{"formula": "yttrium monoaluminate perovskite", "case": "H(O) (5-fold site), 8.33% H", "xc": "r2SCAN", "computed widest gap near the Fermi level [eV]": 4.160, "computed gap between filled and empty levels [eV]": 0.877}
{"formula": "WSSe", "sg": "Pnnm, #58", "case": "Vac(W)⁰, 24-atom cell", "xc": "MGGAC", "computed gap between filled and empty levels [eV]": 0.067}
{"formula": "Pt7Ni", "sg": "Fm-3m, #225", "case": "B(i)⁰, 32-atom cell, from the pure elements", "xc": "PBEsol", "formation energy [eV]": -0.13}
{"formula": "PbGe3O8", "sg": "P2, #3", "xc": "HSE06", "computed band gap [eV]": 2.51}
{"formula": "Sc2CoGa", "case": "(110) film, about 9 Å thick, with Al for the outermost Ga", "xc": "r2SCAN", "work function [eV]": 3.66}
{"formula": "CaAg2Ge2", "sg": "I4/mmm, #139", "case": "Vac(Ag)⁰, 25-atom cell", "xc": "AM05", "density of states within about 0.4 eV of the Fermi level [states/eV per atom]": 0.364}
{"formula": "CuC2NH2Br", "sg": "P-1, #2", "case": "two-dimensional crystal, 1 layer", "xc": "revTPSS", "computed band gap [eV]": 0.87}
{"formula": "Y2RhZn6", "sg": "P-3m1, #164", "xc": "PBEsol", "remark": "without LO-TO splitting", "highest zone-center phonon frequency [cm-1]": 240}
{"formula": "V5Cu", "sg": "Cmmm, #65", "case": "(010) facet, 12.0 Å film", "xc": "PBEsol", "density of states within about 0.2 eV of the Fermi level [states/eV per atom]": 1.543}
{"formula": "NbMoCr4", "sg": "F-43m", "xc": "r2SCAN", "computed band gap [eV]": 0.00}
{"formula": "Ca4CoNi3O4", "sg": "Fmmm", "xc": "PBEsol", "mean distance from Co to its 2 nearest neighbours [Å]": 1.767}
{"formula": "LaNi9In2", "sg": "P4/mbm", "case": "(100) surface, 4.1 Å film", "xc": "PBEsol", "density of states within about 0.2 eV of the Fermi level [states/eV per atom]": 1.192, "spin polarisation near the Fermi level [%]": -43.46, "largest spin moment on one atom [μB]": 0.439}
{"formula": "Ta3Ti2VC6", "sg": "P-1, #2", "case": "Mo(Ta) (site 2 of 2), 1 in 6", "xc": "HSE06", "substitution energy [eV]": 1.56}
{"formula": "ordered Hf0.5Ti2.5CN2", "sg": "Pmm2, #25", "case": "Zr(Ti) (site 5 of 5), 1 in 20", "xc": "r2SCAN", "density of states within about 0.4 eV of the Fermi level [states/eV per atom]": 0.339}
{"formula": "Nb4WSi3", "sg": "I4/mcm, #140", "case": "(101) facet, 11.2 Å film", "xc": "r2SCAN", "surface energy [J/m2]": 2.39}
{"formula": "indium(III) antimonide", "case": "Mo(In), 1 in 16", "xc": "PBEsol", "net spin moment of the cell [μB]": 1.074, "largest spin moment on one atom [μB]": 0.636}
{"formula": "BaCrP2O7", "sg": "P-1, #2", "xc": "r2SCAN", "volume [Å³/atom]": 13.1, "measured": "volume = 13.11 Å³/atom (diffraction)"}
{"formula": "TiVSi4", "sg": "C2/m, #12", "xc": "r2SCAN", "lattice constant a [Å]": 13.20, "lattice constant b [Å]": 3.460, "lattice constant c [Å]": 7.086, "density [g/cm³]": 4.332, "mean distance to the nearest neighbour [Å]": 2.457, "β of the conventional cell [°]": 90.01}
{"formula": "Li2BF5", "sg": "Fddd", "case": "Ge substituting for B, 1 in 4", "xc": "r2SCAN", "lattice constant a [Å]": 7.522, "lattice constant b [Å]": 7.509, "lattice constant c [Å]": 11.66, "mean distance from the doped site to its 4 nearest neighbours [Å]": 1.804, "change in volume per atom [%]": 5.255}
{"formula": "CaIn2Ir4Ge4", "case": "film with its surfaces parallel to the (001) planes, about 13 Å thick (on the ordered crystal's own axes), with Pb for the outermost Ge", "xc": "HSE06", "density of states within about 0.2 eV of the Fermi level [states/eV per atom]": 0.346}
{"formula": "Hf6AgSb2", "sg": "P-62m, #189", "xc": "HSE12s", "density of states within about 0.2 eV of the Fermi level [states/eV per atom]": 0.514}
{"formula": "ordered PtSe1.5Te0.5", "sg": "P2_1/m, #11", "case": "two-dimensional crystal, 1 layer", "xc": "rVV10", "ionization energy [eV]": 5.26}
{"formula": "CdPd3O4", "sg": "Pm-3n, #223", "xc": "r2SCAN", "density of states within about 0.4 eV of the Fermi level [states/eV per atom]": 0.177}
{"formula": "K2MgSnTe4", "sg": "I-42m", "case": "(100) surface, 12.8 Å film", "xc": "PBEsol+D3(BJ)", "electron affinity [eV]": 4.23}
{"formula": "Cu2GeSe3", "sg": "Cmc21", "xc": "PBEsol", "remark": "doubtful: the gap is so narrow that the bands may be crossed or inverted", "computed band gap [eV]": 0.04, "measured": "Cu2GeSe3 (monoclinic): band gap = 0.78 eV"}
{"formula": "strontium hexafluorogermanate", "sg": "R-3, #148", "xc": "PBEsol", "computed widest gap near the Fermi level [eV]": 6.319, "computed gap between filled and empty levels [eV]": 6.319}
{"formula": "Nb3ReSe8", "sg": "Cm, #8", "case": "two-dimensional crystal, 1 layer", "xc": "mBEEF", "electron affinity [eV]": 5.46}
{"formula": "HgZn5Te6", "sg": "P3m1, #156", "case": "Zn(Te)⁰ (site 3 of 6), 36-atom cell, from the pure elements", "xc": "PET-MAD-S 1.6 (machine-learned potential)", "formation energy [eV]": 3.53}
{"formula": "La2YNi", "sg": "P4mm, #99", "case": "(110) facet, 9.8 Å film", "xc": "PET-OMat-S (machine-learned potential)", "surface energy [J/m2]": 0.61}
{"formula": "BaAuGe2", "sg": "Cmcm, #63", "xc": "PET-MAD-S 1.6 (machine-learned potential)", "lowest optical phonon at the zone centre (negative if imaginary) [cm⁻¹]": 48.94}
{"formula": "Sr2Ag4ZnSn3", "sg": "P-4m2, #115", "case": "Vac(Ag)⁰ (site 3 of 3), 30-atom cell, from the pure elements", "xc": "optB88-vdW", "remark": "doubtful: it includes the strain energy of another functional's geometry", "formation energy [eV]": -0.17}
{"formula": "ordered Ga0.2Al0.8As0.2Sb0.8", "sg": "R3m, #160", "case": "(11-20) facet, 4.3 Å film", "xc": "HSE06", "electron affinity [eV]": 3.52}